Computed values

Crystal	Symmetry	System	Theory	Mean atomic volume [A^3/atom]	experimental value
C12H14Cl2N2O8	P-1	under 4.5 GPa pressure	HSE06+D3	8.4	C12H14Cl2N2O8 (P-1) at ambient pressure: volume 10.17 Å³/atom (120 K, diffraction)